formula; symmetry; case; theory; cell volume per atom [Å³ per atom]; experimental value
rock-salt TaC; -; -; r2SCAN meta-GGA; 11.1; volume 11.04 Å³/atom (diffraction)
Ca₃GeS; Imma, #74; -3% uniaxial strain along [010]; PET-OMat-S+D3(BJ) (machine-learned potential); 27.1; -
tetragonal SrHfO3; I4/mcm; -; optB88-vdW; 13.7; -
Cd₄SSe₃; P3m1, #156; -; PET-MAD-S 1.6 (machine-learned potential); 27.9; -